According to r²SCAN, the As(S) defect in Ag2HgSiS2Se2 (Fmm2) (site fraction 1/8) has an energy of substitution of 1.41 eV.

According to optPBE-vdW, triiron silicide (P4/mmm) has a density of states within about 0.4 eV of the Fermi energy of 0.831 states/eV per atom, a spin polarization near EF of 20.93 % and a largest local magnetic moment (spin contribution) of 2.285 μB. In experiments on Fe3Si (Fm-3m), the ordered moment is 1.2 μB (for Fe).

At the r²SCAN level, ScRhGe (P-62m) shows an atomic volume of 16.4 Å^3/atom.

At the HSE level, the (101) surface of RhNi2Al3 (P4/mmm) (13.8 Å film) shows a work function φ of 4.29 eV.

At the GGA-PBEsol level, the neutral H(i) defect in RuAgO3 (Pmmm) (30-atom supercell) shows a density of states within about 0.4 eV of the Fermi energy of 0.547 states/eV per atom.

According to MACE-MPA-0 (machine-learned potential), the (110) facet of double perovskite NaBa2O6I (8.8 Å thick) has an E_surf of 0.90 J/m².

At the HSEsol level, the (100) facet of MgNiO3 (Pnma) (7.7 Å thick) (remark: doubtful: this k-mesh is coarse for a metal) shows a CBM depth below vacuum of 6.26 eV.

According to DD-RSH-CAM, the neutral V(K) defect in K2SrNiN6O12 (Fm-3) (44-atom supercell) (remark: doubtful: the k-mesh, or the interpolation on it, may be too coarse) has a computed HOMO-LUMO gap of 0.769 eV.

According to r²SCANh, Na substituting for Sr in SrY2O4 (Cmcm) (25% Na) has a computed max. energy gap near EF of 4.131 eV, a computed HOMO-LUMO gap of 0.000 eV, a total spin magnetic moment of the cell of 1 μB and a largest local magnetic moment (spin contribution) of 0.175 μB. Measurements on undoped SrY2O4 (Pnma) find a band gap of 6.1 eV (vacuum-ultraviolet reflectance).

According to vdW-DF3-opt2, Cd5Hg3Se2Te6 (Pmm2) has a computed HOMO-LUMO gap of 0.000 eV.

According to r²SCAN, the neutral V(Zn) defect (site 3 of 6) in CdZn3S3Te (P3m1) (48-atom simulation cell, with respect to the elemental phases) has an E_form of 3.50 eV.

At the r²SCAN level, Fr3K2AgP2 (R-3m) shows a conduction-band effective mass of 0.19 m0.

According to r²SCAN+SOC, the (110) surface of MgScPtAu (F-43m) (6.9 Å film) has a work function φ of 3.97 eV.

At the PBEsol+SOC level, a (001) surface slab of Ag2Cu3Al (ca. 13 Å thick, in the ordered crystal's own setting, outermost Ag sites occupied by Co) shows a density of states within about 0.2 eV of the Fermi energy of 0.676 states/eV per atom, a largest local magnetic moment (spin contribution) of 1.458 μB and a maximum absolute local orbital moment of 0.127 μB.

According to GGA-PBEsol, the Sr(La) defect (site 1 of 2) in lanthanum aluminum germanide (P6_3/mmc) (site fraction 1/12) has an energy of substitution of 0.73 eV.

According to r²SCAN, Zr6RuPt2Si6 (Immm) has a Pt–neighbour distance averaged over the 4 closest atoms of 2.420 Å.

At the vdW-DF level, the (110) surface of Rh5CoAl4 (P4/mmm) (8.3 Å film) shows a magnetic moment per atom of 0.29 μB/atom.

At the r²SCAN level, the (10-10) facet of Ti6ZnTe2 (P-62m) (6.1 Å thick) shows a density of states within about 0.2 eV of the Fermi energy of 1.567 states/eV per atom.

At the r²SCAN level, Ba4AgGe (C2/c) shows a length of lattice vector a of 10.82 Å, a b-axis lattice constant of 15.25 Å, a unit-cell edge length c of 8.028 Å, a density ρ of 4.644 g/cm3, a ⟨dNN⟩ of 3.413 Å and a β (conventional cell) of 128.0 deg.

According to HSE, Zr2Ni3 (Cmce) has a density of states within about 0.4 eV of the Fermi energy of 0.731 states/eV per atom.

At the SG4 level, the neutral V(Pd) defect (site 1 of 4) in LaPd9In2 (P4/mmm) (24-atom simulation cell, with respect to the elemental phases) (remark: doubtful: it includes the strain energy of another functional's geometry) shows an E_form of 1.46 eV.

At the r²SCAN+rVV10 level, the Fe(Co) defect in Rb2RhCo2S4 (Fmmm) (site fraction 1/8) shows a total spin magnetic moment of the cell of 13 μB and a largest local magnetic moment (spin contribution) of 2.312 μB.

At the r²SCAN level, Tl2CrFeF6 (I4/mmm) shows a largest local magnetic moment (spin contribution) of 3.755 μB.

According to r²SCAN, the (001) facet of Zr4Al (I4/m) (6.4 Å thick) has a computed bandgap energy of 0.00 eV.

According to r²SCAN, the Ca(La) defect (14-fold site) in La5AgPb3 (P6_3/mcm) (site fraction 1/20) has a length of lattice vector a of 9.814 Å, a unit-cell edge length c of 7.023 Å, an average nearest-neighbor distance at the 14-coordinate dopant site of 3.737 Å and a volume change per atom of -0.270 %.

At the HSE level, the (100) surface of Ca2Mg5Y (I4/mmm) (5.3 Å film) shows a work function φ of 3.23 eV.

According to HSE, the (100) facet of PdZrAs2 (P4/nmm) (7.7 Å thick) (remark: doubtful: it includes the strain energy of another functional's geometry) has an E_surf of 1.35 J/m².

According to GGA-PBEsol, the (11-20) facet of BaRhCu2 (R3m) (4.3 Å thick) has a work function φ of 3.54 eV.

According to BEEF-vdW, the Sb(Sn) defect in Ca3ZnAl3Sn2 (P31m) (site fraction 1/12) has a density of states within about 0.4 eV of the Fermi energy of 0.358 states/eV per atom.

According to GGA-PBEsol, YMoW3Cu3O12 (R-3) has a magnetic moment per atom of 0.03 μB/atom.

At the BEEF-vdW level, HfNbMn2 (Fm-3m) shows a density of states within about 0.4 eV of the Fermi energy of 0.850 states/eV per atom, a spin polarization near EF of -25.27 % and a largest local magnetic moment (spin contribution) of 0.385 μB.

At the r²SCAN level, zinc-blende InSb (F-43m) shows a computed HOMO-LUMO gap of 0.025 eV.